Compound	Space group	Case	Theory	Result	lab value
Yb2O3	P-3m1	-	r2SCAN+D4	volume 13 Å³/atom	Yb2O3 (Ia-3): volume = 14.18 Å³/atom (diffraction)
tetragonal Ir2P2Y	I4/mmm	-	DFT (PBE)	net moment 0.0 μB/atom	-
cubic BeNi3Y	Pm-3m	-	DFT (r2SCAN)	largest atomic moment 0.15 μB; magnetisation 0.08 T; size of the spin polarisation at Fermi level 19 %	-
triclinic NbO5V	P-1	-	hybrid DFT (HSE06)	computed band gap 3.2 eV	-
orthorhombic MnOsSi	Pnma	-	r2SCAN with spin-orbit coupling, self-consistent	self-consistent anisotropy constant K in r2SCAN 0.42 MJ/m³; self-consistent anisotropy energy per magnetic atom in r2SCAN 0.112 meV	-
W4GeTe	Pmma	-	DFT (PBE)	density 13.50 g/cm³; energy above competing phases 226 meV/atom; cohesive energy 6.43 eV/atom; states at Fermi level 0.40 per eV per atom	-
tetragonal CaCs2F4	I4/mmm	-	r2SCAN0	volume 21 Å³/atom	-
Hf2Os5B2	P4/mmm	-	DFT (r2SCAN)	energy of formation -0.2 eV/atom	-
tetragonal HgO	I4/m	-	r2SCAN+rVV10	density 9.93 g/cm³; energy above competing phases 98 meV/atom; cohesive energy 2.15 eV/atom	HgO (Pnma): cohesive energy = 401.32 kJ/mol (enthalpy of atomisation at 298 K); HgO (montroydite, orthorhombic, Pnma): density = 11.1 g/cm³ (277 K)
IrTeI	F-43m	-	r2SCAN+rVV10	density 8.42 g/cm³; energy above competing phases 53 meV/atom; cohesive energy 4.07 eV/atom	-
cubic Cs3S4Ta	I-43m	-	r2SCAN+rVV10	density 4.06 g/cm³; energy above competing phases 69 meV/atom; cohesive energy 4.35 eV/atom	-
MoTe2	P31m	-	mBJ	computed excess of the least direct gap over the band gap in mBJ 0.21 eV	-
orthorhombic BaO3Th	Imma	-	DFT (r2SCAN)	bulk modulus 117 GPa	-
KTiF4	Cmcm	-	r2SCAN+rVV10	net moment 0.0 μB/atom	-
AlB2-type NbB2	P6/mmm	no spin	DFT (r2SCAN)	computed band gap 0.0 eV	NbB2 (P6/mmm): band gap = 0 eV (a metal, no gap)
orthorhombic Cs2CuSe4Zn2	Ibam	-	r2SCAN+rVV10	net moment 0.0 μB/atom	-